Within hybrid DFT (HSE06), Pt3 S8 (space group No. 148) is found to have a volume of 18.1 Å³ per atom. CaCo2Si2N (space group I4/mmm) was studied in MACE-MPA-0 (machine-learned potential), where its volume equals 13.5 Å³ per atom. Within rVV10, Au2BrI (space group P-421m) (+0.5% uniaxial strain along [110]) is found to have a volume of 30.5 Å³ per atom. Within DFT (LDA), Cu2GeTe3 (space group Imm2) is found to have a volume of 26.0 Å³ per atom. Within WC, CuAlSe2 (copper aluminum diselenide) (space group No. 84) (+2.25% biaxial strain in the (001) plane) is found to have a volume of 25.9 Å³ per atom. In experiments on unstrained CuAlSe2 (I-42d), the volume is 21.54 Å³/atom (diffraction). Within DFT-PBEsol, Be1 Na1 Sb1 (space group No. 187) is found to have a volume of 23.3 Å³ per atom. Measurements on Be1 Na1 Sb1 (P63/mmc) find a volume of 23.10 Å³/atom (diffraction). Ag1 As1 In2 S2 (space group No. 119) was studied in MACE-MPA-0 (machine-learned potential), where its volume equals 26.9 Å³ per atom. Ca1 Ge4 O9 (space group No. 5) was studied in vdW-DF3-opt1, where its volume equals 12.1 Å³ per atom. S2 Sc2 Se1 (space group No. 71) (+1% uniaxial strain along [001]) was studied in DFT (LDA), where its volume equals 21.5 Å³ per atom. InSBr (indium sulfide bromide) (space group No. 156) was studied in r2SCAN+rVV10, where its volume equals 26.1 Å³ per atom. Within rVV10, As1 Mn1 Sr1 (space group No. 129) (remark: not the ground state) is found to have a volume of 24.0 Å³ per atom. Within DFT (r2SCAN), trigonal barium disilicide (space group No. 164) is found to have a volume of 25.5 Å³ per atom. Measurements on it find a volume of 25.20 Å³/atom (diffraction). Within DFT-PBEsol, As2 Ba1 Sr1 Zn1 (space group No. 36) is found to have a volume of 27.8 Å³ per atom. As1 Bi3 Ge2 Zn2 (space group No. 5) was studied in SG4, where its volume equals 28.6 Å³ per atom. Within MACE-MPA-0 (machine-learned potential), Ca2 O6 Ru1 Zn1 (space group No. 87) is found to have a volume of 12.0 Å³ per atom. Within DFT-PBEsol, C1 Hf1 N1 Ti1 (space group No. 187) is found to have a volume of 10.8 Å³ per atom.